Calculated properties

## monoclinic CaSr₂Ge₂N₂ [P2₁/m]
Boltzmann transport at a constant relaxation time (r2SCAN's bands fitted to HSE06's, with spin-orbit coupling) results
Seebeck coefficient α (no doping, 300 K): -2 uV/K
electron conductivity effective mass m*_c (n = 10²⁰ cm⁻³, T = 300 K): 1.20 m_0
thermopower at 300 K for electron doping of 10²⁰ cm⁻³ within the constant scattering time approximation: -2 uV/K
inertial (conductivity) effective mass at 300 K with 10²⁰ holes/cm³: 2.40 m_0
S (p-type, 10²⁰ cm⁻³, 300 K, constant τ): -2 uV/K

## orthorhombic Ca₄O₂F₆ [Cmmm]
the Bethe-Salpeter equation for an X-ray absorption spectrum (on r2SCAN's bands) results
BSE absorption cross-section at the first O K-edge peak: 5.42 Mb

## Bi3ZnGe3As5O24 [P3]
HSE06 hybrid DFT results
calculated bandgap: 3.73 eV

## MoTe2 [P63/mmc], at: M
a learned potential, harmonic, on a structure that the potential relaxed and DFT didn't results
lowest Γ-point optical phonon frequency from a machine-learned potential (negative if imaginary): 27 cm-1
ω_max(Γ) (MLIP, no LO-TO splitting): 294 cm-1
lowest cell-doubling zone-boundary phonon frequency (MLIP, imaginary modes shown as negative): 19 cm-1
wavenumber of the largest imaginary mode from a machine-learned force field (written as negative, 0 if absent): 0 cm-1
maximum phonon frequency (machine-learning potential): 294 cm-1
MLIP-predicted mean phonon wavenumber: 161 cm-1
experiment: highest zone-centre phonon 290 cm⁻¹ (micro-Raman)